Calculated properties

SnGeO4 in I41md, (110) surface plane, thickness t = 9.2 Å by rev-vdW-DF2 -> ionization potential 8.2 eV
In2Ti2O7 in C2/m, S substituting for O (S_O) (2-fold site), 1/21 substitution by rSCAN (remark: doubtful: it includes the strain energy of another functional's geometry) -> substitution energy E_sub 3.9 eV
C40 tantalum disilicide, (11-20) surface plane, thickness t = 10.3 Å by HSE06 hybrid DFT -> calculated VBM–CBM gap 0.0 eV [expt.: bulk TaSi2 (P6422): band gap = 0 eV (a metal, no gap)]
AuCuSi in F-43m, (110) surface plane, thickness t = 4.0 Å by HSE06 hybrid DFT (remark: doubtful: it includes the strain energy of another functional's geometry) -> surface energy 0.8 J/m²
In5GaAs2Sb4 in C2, (100) surface plane, thickness t = 6.7 Å by DFT-LDA -> E_vac − E_CBM 4.6 eV
MgPt4Pd4 in I4/mmm by MACE-MPA-0 (machine-learned potential) -> shear modulus (VRH average) 61.84 GPa, aggregate Young's modulus Y (VRH) 166.2 GPa, elastic constant C11 265.2 GPa, elastic constant C12 107.7 GPa, elastic constant C13 156.1 GPa, elastic constant C33 221.8 GPa
WPtAu in P4/nmm, (001) surface, 12.3 Å film by HSE06 hybrid DFT (remark: doubtful) -> work function 5.0 eV
Na5LiBi2O8 in Cmmm by DD-r2SCANH -> threshold energy for strong absorption (10 per micrometer) 3.621 eV, spectral reflectance at 589 nm 11.36 %, n(589 nm) 2.017, Im(ñ) at 589 nm 0.000, n(193 nm) 2.313, Im(ñ) at 193 nm 0.261
Na2PbMnBr6 in R3, neutral Pb-on-Br antisite defect (Pb_Br) (site 2 of 2), 30-site supercell by r2SCAN meta-GGA -> mean outward displacement of first-shell atoms from the defect site 0.575 Å, largest displacement magnitude among host-lattice atoms 2.351 Å
CoCu2Al in R3m, (11-20) surface plane, thickness t = 6.5 Å by DFT (PBEsol) -> magnetic moment per atom 0.3 μB/atom
Ca2PdCu4Ge3 in P-4m2 by r2SCAN+SOC -> D(E) averaged from about 0.4 eV below to about 0.4 eV above E_F 0.383 states/eV per atom
Co2AgCu in R3m, (11-20) surface plane, thickness t = 3.9 Å by HSE12s -> calculated VBM–CBM gap 0.0 eV